As measured, MgO2 (Pa-3) has an optical gap of 4.41 eV (nanostructure, UV-Vis absorption). According to evGW0@PBEsol, pyrite-type magnesium dioxide (biaxially strained by -1% in the (001) plane) has a calculated VBM–CBM gap of 8.03 eV. According to r2SCAN+rVV10, orthorhombic NiCu3Al2 (Cmmm) has a ΔE_f of -0.27 eV atom⁻¹.